Simulation summary

At the PBE level, Sn₄CdSTe₄ (space group R3m, rhombohedral) shows a calculated direct gap E_g,dir of 0.435 eV.
According to CHGNet 0.3.0 (machine-learned potential), Li₂SrSnS₄ (space group I-42m, tetragonal) (under uniaxial strain of -1.2% in the [100] direction) has a V/N of 22.5 Å3/atom. Measurements on unstrained Li2SrSnS4 (I-42m) find a volume of 21.94 Å³/atom (296 K, diffraction).
At the optB88-vdW level, TaWS₃Te (space group P3m1, trigonal) shows a heat of formation of -0.84 eV atom⁻¹.
At the PBEsol level, ZrP₂ (zirconium diphosphide) (space group Pnma, orthorhombic) (remark: doubtful: the average over energy may be far from the value at the Fermi level itself, and can even change the other way) shows a density of electronic states g(E) within roughly 0.4 eV on either side of the Fermi level of 0.185 states/eV per atom.
According to rev-vdW-DF2, InBN2 (space group Cm) has a V/N of 13.3 Å3/atom.
At the PBEsol level, Nb2WVO8 (space group Pmmm) shows a cell parameter a of 2.880 Å, a lattice parameter b of 6.770 Å, a c-axis lattice parameter of 6.861 Å, a ρ_calc of 6.809 g/cm^3 and an average distance from each atom to its closest neighbor of 1.985 Å.
At the r2SCAN+D4 level, InN (indium nitride) (space group F-43m, cubic) shows a G_H of 55.11 GPa, a Hill Young's modulus E_H of 146.3 GPa, a single-crystal elastic constant C11 of 179.5 GPa, a single-crystal elastic constant C12 of 122.5 GPa, a single-crystal elastic constant C44 of 85.53 GPa and a Poisson's ratio ν_H in the Hill approximation of 0.328.
At the PBE level, cubic gallium nitride shows a bulk modulus of 172 GPa. Measurements on GaN (hexagonal, P63mc) find a bulk modulus of 193 GPa (Voigt average of measured single-crystal stiffnesses).
At the PBE level, Y₂In₂AlN₅ (space group Imm2, orthorhombic) shows a V/N of 12.9 Å3/atom.
According to PBEsol, GaAlO₃ (space group R3, rhombohedral) has a calculated direct gap E_g,dir of 4.048 eV. Experimentally, GaAlO3 (alloy, R-3c) has a band gap of 6.45 eV (film, XPS energy-loss onset).
At the PBEsol level, ScIn₂AlO₆ (space group Cm, monoclinic) (remark: doubtful: it includes the strain energy of another functional's geometry) shows a heat of formation of -2.35 eV atom⁻¹.
According to PBE, Au₂Se₃ (gold(III) selenide) (space group Fdd2, orthorhombic) has a V/N of 24.6 Å3/atom.
According to r²SCAN, GeSi2C2Sn (space group Imm2) (+0.75% biaxial strain in the (010) plane) has a V/N of 14.9 Å3/atom.
At the PBEsol level, RuCoNiAl₆ (space group P3m1, trigonal) shows a V/N of 15.3 Å3/atom.
According to PBEsol, Pd₈PI (space group P-4, tetragonal) (remark: doubtful: it includes the strain energy of another functional's geometry) has a heat of formation of -0.19 eV atom⁻¹.
According to vdW-DF-C09, WVC₂ (space group Pmm2, orthorhombic) (-2.25% (100) biaxial strain) has a V/N of 9.5 Å3/atom.
At the PBE level, Cd₂BeSSe₂ (space group I-4m2, tetragonal) (remark: doubtful) shows a static relative permittivity of 10.5.
At the r²SCAN level, InAu₇O₄ (space group C2/m, monoclinic) (remark: doubtful) shows an electron band mass of 0.37 mₑ.
At the optB88-vdW level, Zr₂SSeTe₂ (space group P3m1, trigonal) (under uniaxial strain of -2% in the [1-100] direction) (remark: doubtful) shows a density of electronic states g(E) within roughly 0.2 eV on either side of the Fermi level of 0.226 states/eV per atom.
According to CHGNet 0.3.0 (machine-learned potential), orthorhombic BiNiO3 (space group Pnma) has a bulk modulus of 83 GPa.
At the revPBE level, alpha-tantalum hemicarbide (-1% (0001) biaxial strain) (remark: doubtful: the k-mesh, or the interpolation on it, may be too coarse) shows a density of electronic states g(E) within roughly 0.2 eV on either side of the Fermi level of 0.234 states/eV per atom and an average band velocity magnitude at E_F of 4.105 10⁵ m/s.
According to optB88-vdW, Ga₂SeS (space group P-6m2, hexagonal) (-2.4% strain along the [11-20] axis, no transverse cell relaxation) has a calculated energy gap of 1.08 eV.
At the LDA level, rutile zinc fluoride (space group P4₂/mnm, tetragonal) (under uniaxial strain of +1.5% in the [001] direction) shows a V/N of 11.2 Å3/atom. As measured, unstrained ZnF2 (P42/mnm) has a volume of 11.56 Å³/atom (diffraction).
According to PBEsol, Mg2BVO6 (space group R3) (-4.5% uniaxial strain along [11-20]) has an energy relative to the unstrained structure of 15.86 meV per atom and a σ (uniaxial, tension positive) of -11.72 GPa.
At the PBEsol level, InGa₂ScN₄ (space group P3m1, trigonal) (under uniaxial strain of +1% in the [0001] direction) shows a lowest Γ-point phonon frequency excluding acoustic modes (imaginary reported as negative) of 75.89 cm^-1.
According to PBE, a sheet of Zr2SSe3 has an ionization potential (IP) of 6.36 eV.
At the rev-vdW-DF2 level, AlBNP (space group P3m1, trigonal) shows a cell parameter a of 2.585 Å, a c-axis lattice parameter of 9.109 Å, a ρ_calc of 2.607 g/cm^3 and an average distance from each atom to its closest neighbor of 2.039 Å.
According to SCAN, FeNi₃CuAl₃ (space group P4mm, tetragonal) (remark: doubtful: it includes the strain energy of another functional's geometry) has a heat of formation of -0.45 eV atom⁻¹.
At the PBEsol0 level, AlInGa₂O₆ (space group R3, rhombohedral) shows a calculated energy gap of 5.07 eV.
According to MACE-MPA-0 (machine-learned potential), spinel CuTi₂S₄ (+1% (001) biaxial strain) has an energy relative to the unstrained structure of 1.217 meV per atom and an average in-plane normal stress (+ tensile, − compressive) of 1.102 GPa.
According to non-SCC DFTB (tight binding), high quartz (silica) (+1.5% [1-100]/[11-20] shear strain) has an energy relative to the unstrained structure of 0.508 meV per atom and a τ of 0.838 GPa.
According to PBEsol, a 2D sheet of SnSb₂S₂Te₂ (biaxial in-plane strain ε = +1%) has an energy relative to the unstrained structure of 1.271 meV per atom and a mean in-plane 2D stress (positive = tensile) of 1.035 N/m.